ScSbO3 (#160) | MACE-MPA-0 (machine-learned potential) | ΔE_f: -2.55 eV/atom
HfSnSiO6 (#3), (001)-plane biaxial strain: -2% | DFT (PBEsol) | ΔE vs. the undeformed cell: 3.649 meV atom⁻¹ | mean in-plane stress (negative in compression): -1.452 GPa
InGaAl2O6 (R3) | MACE-MPA-0 (machine-learned potential) | cell volume per atom: 10.0 Å^3/atom
Na2Sb2TeSe3 (#6), (001)-plane biaxial strain: -1% | PBE+D3(BJ) | cell volume per atom: 26.5 Å^3/atom
NbTaLi2O6 (#148), (0001)-plane biaxial strain: -1.5% | DFT (PBE) | cell volume per atom: 10.6 Å^3/atom
WTi (#65), (001)-plane biaxial strain: -2% | EAM (force field) (remark: without LO-TO splitting) | ω_max(Γ): 287 cm-1
AlBN2 (P-6m2) | HSE06@PBE | calculated direct band gap: 4.487 eV
Ni3Sb (#194), (0001)-plane biaxial strain: +0.5% | DFT (PBEsol) | density of states within about 0.2 eV of the Fermi energy: 0.797 states/eV per atom | ΔE vs. the undeformed cell: 0.608 meV atom⁻¹ | mean in-plane stress (negative in compression): 1.378 GPa
NbPt2Se6 (P-3m1), +5.4% shear strain between [1-100] and [0001] | rev-vdW-DF2 | density of states within about 0.2 eV of the Fermi energy: 0.376 states/eV per atom | ΔE vs. the undeformed cell: 3.834 meV atom⁻¹ | shear stress τ: 0.954 GPa
Ni3Pt3Fe2 (#25), (001)-plane biaxial strain: +1.6% | DFT (PBEsol) | distance from platinum to the furthest atom in its first coordination sphere: 2.731 angstrom | relative change in the (001) interplanar spacing: -1.319 %
MoWS2Se2 (#8), (100)-plane biaxial strain: +0.5% | DFT-LDA | cell volume per atom: 18.6 Å^3/atom
niningerite (magnesium sulfide) | DFT (PBEsol) | bulk modulus B_0: 79 GPa; vs lab value: bulk modulus 78.9 GPa
AlCu2Ag (#216) | DFT (PBEsol) | ΔE_f: -0.08 eV/atom
ZrWN2 (#51) | DFT (PBE) | cell volume per atom: 11.2 Å^3/atom
zircon-type calcium chromate, (001) biaxial strain, ε_∥ = +1.5%, ε_⊥ = 0 | mBJ (remark: doubtful) | orientationally averaged effective hole mass (harmonic average): 7.274 m_0
In2NAs (P3m1) | DFT (PBEsol) | cell volume per atom: 21.2 Å^3/atom
HfSi2N4 (#6) | PET-MAD-S 1.6 (machine-learned potential) | ΔE_f: -1.25 eV/atom
wurtzite gallium arsenide (#186) | DFT (PBE) | cell volume per atom: 23.8 Å^3/atom; vs lab value: GaAs (F-43m): volume 22.59 Å³/atom (diffraction)
WSiC2 (#156), ordering with P3m1 symmetry, 25% of pairs unlike | SevenNet-l3i5 (machine-learned potential) | configurational energy (P63mc ordering taken as zero): -54.18 meV atom⁻¹
Si5C4Ge (Cm), +1% uniaxial strain along [100], other dimensions held | DFT (PBEsol) | average nearest-neighbour interatomic distance: 1.948 angstrom | minimum first-shell distance around Si: 1.893 angstrom | distance from silicon to the furthest atom in its first coordination sphere: 1.980 angstrom
CdZr (#129) | DFT (PBE) | ρ: 7.610 g/cm³ | average nearest-neighbour interatomic distance: 3.116 angstrom | a: 3.116 angstrom | cell length c: 9.151 angstrom | avg. NN distance at the Zr site (12 neighbors): 3.161 angstrom; vs lab value: a = 3.124, c = 8.75 Å (B11)
Ni2Ti2GeSi3 (#6), (001)-plane biaxial strain: +2% | DFT (PBE) | cell volume per atom: 14.4 Å^3/atom
3R-lithium titanium disulfide | DFT (PBEsol) | ρ: 3.224 g/cm³ | average nearest-neighbour interatomic distance: 2.468 angstrom | a: 3.406 angstrom | cell length c: 18.29 angstrom | avg. NN distance at the Ti site (6 neighbors): 2.447 angstrom; vs lab value: a = 3.53, c = 18.075 Å (3-layer polytype, powder)
CdCoBr4, sheet | r2SCAN meta-GGA | magnetic moment per atom: 0.50 μB/atom
Zn5CdS6 (#156), (0001)-plane biaxial strain: -1.5% | DFT (PBEsol) | calculated direct band gap: 1.542 eV
MoTa3O6 (#146) | r²SCAN+rVV10 | density of states within about 0.2 eV of the Fermi energy: 0.516 states/eV per atom
HfSi3C2Ge2 (#156) | DFT (PBEsol) | calculated E_gap: 0.00 eV
SnCs2GeBr6 (#83), (100)-plane biaxial strain: +0.8% | DFT (PBEsol) (remark: doubtful: the gap is so narrow that the bands may be inverted) | orientationally averaged effective hole mass (harmonic average): 0.036 m_0
CSi4 (R-3m) | RPBE | calculated E_gap: 0.00 eV; vs lab value: Si0.8C0.2 (alloy, amorphous): band gap 2.0 eV (film, plasma-deposited from SiH4 and C2H4)
Ti3CaBa2O9 (#38), (001)-plane biaxial strain: +1.5% | DFT (PBE) | orientationally averaged effective hole mass (harmonic average): 1.347 m_0 | ΔE vs. the undeformed cell: 5.274 meV atom⁻¹ | mean in-plane stress (negative in compression): 4.361 GPa
Ru2Si (Pnma), +1% biaxial strain in the (100) plane | r2SCAN meta-GGA | a: 5.214 angstrom | b-axis lattice constant: 4.047 angstrom | cell length c: 7.462 angstrom | ρ: 9.712 g/cm³ | average nearest-neighbour interatomic distance: 2.460 angstrom | minimum first-shell distance around Ru: 2.460 angstrom; vs lab value: unstrained Ru2Si (Pnma): density 9.749 g/cm³ (X-ray)
TiAl2SrO6 (#123) | SCAN | ΔE_f: -2.98 eV/atom